{"compound": "ScInSi2O7", "space_group": "No. 5", "method": "DFT-HSE06", "calculated energy band gap [eV]": 5.48}
{"compound": "InB3N4", "space_group": "Amm2", "method": "rVV10", "calculated energy band gap [eV]": 0.00}
{"compound": "HP3-silicon disulfide", "system": "uniaxially strained by -4.5% along [100]", "method": "DFT-r2SCAN", "calculated energy band gap [eV]": 3.30}
{"compound": "cuprite copper(I) oxide", "method": "PBE+SOC", "calculated energy band gap [eV]": 0.38, "lab value": "band gap = 2.0 eV (bulk)"}
{"compound": "NiBrI", "space_group": "No. 160", "system": "under biaxial strain of +2% in the (0001) plane", "method": "rev-vdW-DF2", "calculated energy band gap [eV]": 0.32}
{"compound": "Pb2YTaF12", "space_group": "No. 21", "method": "DFT-PBEsol", "calculated energy band gap [eV]": 4.35}
{"compound": "SbNbC2", "system": "2D sheet", "method": "HSE06@PBE", "calculated energy band gap [eV]": 1.35}
{"compound": "LaYAl2O6", "space_group": "No. 123", "system": "under an applied pressure of 20 GPa", "method": "PBE0@PBE", "calculated energy band gap [eV]": 5.72}
{"compound": "hcp Ir", "space_group": "P63/mmc", "method": "PBE+SOC", "calculated energy band gap [eV]": 0.00, "lab value": "Ir (phase not stated): band gap = 0 eV (metallic, no gap)"}
{"compound": "Mg3Hg3Se2Te4", "space_group": "No. 156", "method": "DFT-HSE06", "calculated energy band gap [eV]": 0.93}
{"compound": "Cr2ZrCN2", "space_group": "No. 107", "system": "under biaxial strain of -2.4% in the (001) plane", "method": "DFT-r2SCAN", "calculated energy band gap [eV]": 0.00}
{"compound": "GeS (germanium monosulfide)", "space_group": "No. 160", "system": "+2% strain along [0001], no Poisson relaxation", "method": "PBEsol0", "calculated energy band gap [eV]": 0.96, "lab value": "unstrained GeS (orthorhombic, Pnma): band gap = 1.65 eV (direct)"}
{"compound": "ordered RbBr0.75Cl0.25", "space_group": "No. 229", "system": "in the unit cell of Cs4Br3Cl", "method": "HSE06@PBE", "calculated energy band gap [eV]": 5.06}
{"compound": "Ga7AlP2As6", "space_group": "R3", "method": "PBE+D3(BJ)", "calculated energy band gap [eV]": 0.00}
{"compound": "Mg2CdZn2O5", "space_group": "R3m", "system": "+3% uniaxial strain along [0001], other dimensions held", "method": "DFT-r2SCAN", "calculated energy band gap [eV]": 0.97}
{"compound": "zinc-blende aluminum nitride", "method": "GW (G0W0 from PBE)", "calculated energy band gap [eV]": 4.71, "lab value": "band gap = 5.34 eV (zincblende)"}
{"compound": "PdNiAuZn", "space_group": "No. 216", "method": "DFT-PBE", "calculated energy band gap [eV]": 0.00}
{"compound": "YScAlN3", "space_group": "No. 38", "system": "under an applied pressure of 4 GPa", "method": "DFT-r2SCAN", "calculated energy band gap [eV]": 0.77}
{"compound": "ordered In0.75Ga0.25Sb", "space_group": "No. 156", "system": "under biaxial strain of +4.5% in the (0001) plane", "method": "DFT-PBEsol", "calculated energy band gap [eV]": 0.00}
{"compound": "GaYSb2", "space_group": "No. 156", "method": "PBE0", "calculated energy band gap [eV]": 1.22}
{"compound": "AlB7P8", "space_group": "No. 25", "method": "SCAN", "calculated energy band gap [eV]": 0.38}
{"compound": "ordered Cd0.5Zn0.5Te", "space_group": "No. 115", "system": "uniaxially strained by -1.5% along [100]", "method": "GW (G0W0 from PBE)", "calculated energy band gap [eV]": 1.61}
{"compound": "TiWO4", "space_group": "No. 119", "system": "in the unit cell of NbWO4", "method": "MS2", "calculated energy band gap [eV]": 0.00}
{"compound": "AuAg3In2", "space_group": "No. 187", "method": "revPBE", "calculated energy band gap [eV]": 0.00}
{"compound": "Sn2Se3S", "space_group": "R-3m", "method": "DFT-PBEsol", "calculated energy band gap [eV]": 0.15}
{"compound": "NbP (niobium phosphide)", "space_group": "No. 187", "system": "under biaxial strain of -1.5% in the (0001) plane", "method": "DFT-PBEsol", "calculated energy band gap [eV]": 0.00, "lab value": "unstrained NbP (non-centrosymmetric tetragonal, I41md): band gap = 0 eV (metallic, no gap)"}
{"compound": "NaAlH4 (sodium aluminum hydride)", "space_group": "No. 119", "method": "vdW-DF2", "calculated energy band gap [eV]": 2.74}
{"compound": "Al2GaP2As", "space_group": "No. 156", "system": "+3% biaxial (10-10) strain at constant perpendicular cell length", "method": "PBE0@PBE", "calculated energy band gap [eV]": 2.46}
{"compound": "HfBrCl", "space_group": "P4/nmm", "method": "DFT-HSE06", "calculated energy band gap [eV]": 0.00}
{"compound": "VNbCo6", "space_group": "No. 123", "method": "DFT-PBEsol", "calculated energy band gap [eV]": 0.00}
{"compound": "Cs2GeI6", "space_group": "No. 225", "system": "in the unit cell of Cs2SnI6", "method": "PBE+SOC", "calculated energy band gap [eV]": 0.00}
{"compound": "14H-SiC", "space_group": "P3m1", "system": "-3% biaxial strain in the (10-10) plane", "method": "HSE06@PBE", "calculated energy band gap [eV]": 2.48, "lab value": "unstrained SiC (4H, P63mc): band gap = 3.26 eV (below 5 K)"}